DFT results

Formula; Space group; Case; Functional; V/N [Å^3/atom]; experimental value
Al2Cu; C2/m, #12; -; DFT (LDA); 13.8; Al2Cu (I4/mcm): volume = 14.96 Å³/atom (diffraction)
CsAg2In2As3; P-4m2, #115; -; DFT-PBEsol; 26.1; -
Al2Bi2Te3; R-3m, #166; -; PBE+D3(BJ); 28.4; -
Cd8S7Se; P3m1, #156; -; DFT-PBE; 26.3; -
FePt4Co3; P-4m2, #115; +1.5% equibiaxial strain in (001); MACE-MPA-0 (machine-learned potential); 13.8; -
anti-NiAs-type NbN; -; +0.8% equibiaxial strain in (0001); PET-MAD-S 1.6 (machine-learned potential); 10.9; unstrained NbN (P63/mmc): volume = 10.55 Å³/atom (diffraction)
NbWO4; I-4m2; -; DFT (LDA); 10.9; -
Pb3ZrTi2O9; Pmm2, #25; +1% equibiaxial strain in (010); DFT-r2SCAN; 13.7; -